First-principles data

Crystal, Space group, System, Functional, Remark, Result, lab value
SnPtS2Se2, #164, "(0001) biaxial strain, ε∥ = +2%, ε⊥ = 0", OFR2, -, calculated smallest direct gap 1.094 eV, -
Li4AgAu3Se4, #12, at the lattice parameters of Li4AgAu3S4, RS-DDH, -, calculated smallest direct gap 1.892 eV, -
BTe, #164, -, DFT (LDA), -, calculated smallest direct gap 2.479 eV, -
ordered In0.5Ga0.5S0.5Se0.5, #160, "(0001) biaxial strain, ε∥ = -3%, ε⊥ = 0", HSEsol, -, calculated smallest direct gap 1.945 eV, -
BaSrO4, Cmmm, -0.5% biaxial strain in the (100) plane, RS-DDH, -, calculated smallest direct gap 5.450 eV, -
CuAu-I ordered In0.5Ga0.5As, #115, -, DFT-HSE06, -, calculated smallest direct gap 0.671 eV, "In0.5Ga0.5As (alloy, F-43m): band gap 0.81 eV"
Ga2TaAsO8, #65, -2.4% isotropic strain within the (010) plane, DFT-HSE06, -, "calculated smallest direct gap 3.468 eV; energy relative to the unstrained cell 25.41 meV/atom; mean in-plane stress, positive in tension -17.47 GPa", -
NaSrAlH6, F-43m, -, r2SCANh, -, calculated smallest direct gap 3.805 eV, -
Sr2HfS4, #55, +0.5% [010] uniaxial strain, DFT-PBEsol, -, calculated smallest direct gap 1.320 eV, -
ordered Ba0.5Ca0.5S, #166, +0.8% isotropic strain within the (0001) plane, DFT-PBEsol, -, calculated smallest direct gap 2.373 eV, -
Cs2SeF4Cl2, #87, -, AM05, doubtful, calculated smallest direct gap 3.108 eV, -
Rb2SeCl4IBr, #107, sheared by +1.5% between the [100] and [001] axes, DD-r2SCANH, -, calculated smallest direct gap 3.556 eV, -
Cu2ZnSiS4, Pc, +2.4% biaxial strain in the (100) plane, DFT-HSE06, -, calculated smallest direct gap 2.874 eV, "unstrained Cu2ZnSiS4 (wurtz-stannite, Pmn21): smallest direct gap 3.32 eV (300 K)"
ordered In0.5Ga0.5SeI, #8, "(010) biaxial strain, ε∥ = +1.5%, ε⊥ = 0", HISS, -, calculated smallest direct gap 2.456 eV, -
half-Heusler TiPtGe, -, "[001] axis strained by +2%, remaining dimensions unchanged", DFT-HSE06, -, "calculated smallest direct gap 2.530 eV; energy relative to the unstrained cell 5.301 meV/atom; uniaxial stress, positive in tension 4.477 GPa", -
ordered Sc0.2Ga0.8N, #119, -, DFT-HSE06, -, calculated smallest direct gap 3.223 eV; hole mass (harmonic mean over directions) 0.739 m_e, -
ordered TiPtGe0.5Sn0.5, #160, -, WC, -, calculated smallest direct gap 1.118 eV, -
zinc-blende AlP, F-43m, -, r2SCAN0, -, calculated smallest direct gap 5.225 eV, smallest direct gap 3.62 eV
Na2LaBiTeS3, #6, +1% [001] uniaxial strain, r2SCAN0, -, calculated smallest direct gap 3.528 eV, -
α-cristobalite SiO2, P41212, "+1% biaxial strain in the (001) plane, other dimensions held", DFT-PBEsol, -, calculated smallest direct gap 5.514 eV, "unstrained SiO2 (P42/mnm): optical gap 8.75 eV (single crystal, 290 K, optical absorption threshold)"
MgCd2PbSSe3, #6, at the lattice parameters of MgCd2HgSSe3, B3PW91, doubtful, calculated smallest direct gap 2.899 eV, -
ordered In0.25Ga0.5Al0.25Sb, #160, -, DFT-HSE06, -, calculated smallest direct gap 0.422 eV, -
Cd2HgBe2Se5, #160, at the lattice parameters of Cd2HgBe2S5, RS-DDH, -, calculated smallest direct gap 1.709 eV, -
GaAl2BP4, #160, +1.2% isotropic strain within the (0001) plane, M05-2X, -, calculated smallest direct gap 3.919 eV, -